Q: What does PBE give for O4 Sn1 Zn3 [P3m1]?
A: The atomic volume is 14 Å^3/atom.

Q: What does PET-OMat-S (machine-learned potential) give for Nb1 O8 Ru2 W1 [P2/m] (biaxially strained by +1.6% in the (100) plane, cell otherwise fixed) (remark: doubtful: it relaxed to a cell whose proportions differ from the given one's by over 8%)?
A: The strain energy Es is 8.988 meV/atom and the mean in-plane stress σ∥ (positive = tensile) is 7.613 GPa.

Q: What does rev-vdW-DF2 give for ordered W0.75Mo0.25Te2 [P-6m2] ((0001) in-plane biaxial strain of +1.5%)?
A: The length of lattice vector a is 3.588 Å, the unit-cell edge length c is 27.99 Å, the crystallographic density Dx is 8.876 g/cm³, the average nearest-neighbour interatomic distance is 2.745 Å, the shortest Te–X distance (X in the first shell) is 2.742 Å and the maximum distance from Te to its first-shell neighbors is 2.746 Å.

Q: What does GFN1-xTB (tight binding) give for In5P3As2 [I-4m2]?
A: The elastic constant C44 is 24.52 GPa, the Poisson's ratio (Hill) is 0.353, the Vickers hardness (empirical model) is 3.029 GPa, the longitudinal acoustic velocity (polycrystalline average) is 4.202 km s⁻¹, the transverse sound velocity vt of the polycrystalline aggregate is 2.003 km s⁻¹ and the Debye temperature from elastic constants is 223.2 K.

Q: What does PBE give for ZnS [P63mc]?
A: The calculated VBM–CBM gap is 2.2 eV.
Measurements on ZnS (zincblende, F-43m) find a band gap of 3.54 eV (300 K, direct).

Task: estimate the SevenNet-l3i5 (machine-learned potential) result for Ag3 Mn2 Pd3 [I4mm] (under uniaxial strain of +1.5% in the [001] direction, other dimensions fixed).
Answer: strain energy Es 1.580 meV/atom and uniaxial stress (tension positive) 2.085 GPa

Task: estimate the PBE result for Cd1 Mg1 Te3 Zn1 [P3m1] ((0001) in-plane biaxial strain of +0.5%).
Answer: average electron effective mass 0.10 mₑ

Task: estimate the r2SCAN result for Mo1 P3 Ta1 W1 [Cm].
Answer: DOS near EF (about ±0.2 eV) 0.483 states/eV per atom

Task: estimate the PBE result for Be4Se3S [P-43m] (-3% biaxial strain in the (111) plane).
Answer: length of lattice vector a 5.025 Å, crystallographic density Dx 3.998 g/cm³, average nearest-neighbour interatomic distance 2.139 Å, shortest S–X distance (X in the first shell) 2.101 Å, maximum distance from S to its first-shell neighbors 2.146 Å and lattice strain Δd/d0 of the (111) planes 1.181 %

Task: estimate the r2SCAN result for In1 Mg10 Tl1 [C2].
Answer: length of lattice vector a 10.83 Å, unit-cell parameter b 5.506 Å, unit-cell edge length c 9.508 Å, crystallographic density Dx 3.462 g/cm³, average nearest-neighbour interatomic distance 3.132 Å and lattice parameter β (conventional cell) 107.9 °

Task: estimate the r2SCAN result for kyanite (Al2SiO5) [P-1] (-1.5% uniaxial strain along [001]).
Answer: length of lattice vector a 5.590 Å, unit-cell parameter b 7.137 Å, unit-cell edge length c 7.732 Å, crystallographic density Dx 3.700 g/cm³, average nearest-neighbour interatomic distance 1.710 Å and shortest Si–X distance (X in the first shell) 1.622 Å
In experiments on Al2SiO5 (P-1), a = 7.12, b = 7.848, c = 5.574 Å (single crystal, single-crystal X-ray diffraction, on the paper's own axes). In experiments on unstrained Al2SiO5 (kyanite, P-1), the density is 3.67 g/cm³ (Cr-bearing).

Q: What does PBE give for AgInCr2O8 [I-4] (+1.6% biaxial strain in the (001) plane) (remark: doubtful)?
A: The atomic volume is 12 Å^3/atom.

Q: What does TPSS give for Ag1 In2 Sn2 [Fmm2]?
A: The DOS near EF (about ±0.2 eV) is 0.470 states/eV per atom.

Q: What does PBEsol give for N4 Nb1 Ti1 V2 [P3m1] ((0001) in-plane biaxial strain of -3%)?
A: The DOS near EF (about ±0.2 eV) is 0.466 states/eV per atom, the strain energy Es is 40.26 meV/atom and the mean in-plane stress σ∥ (positive = tensile) is -21.18 GPa.

Task: estimate the PBE result for Be1 S2 Zn1 [P3m1] ((0001) in-plane biaxial strain of -1.5%).
Answer: lattice strain Δd/d0 of the (0001) planes 0.682 %

Task: estimate the PBE result for C1 Ge1 Si6 [R3] ((0001) in-plane biaxial strain of -2%).
Answer: DOS near EF (about ±0.2 eV) 0.152 states/eV per atom, strain energy Es 7.692 meV/atom and mean in-plane stress σ∥ (positive = tensile) -3.716 GPa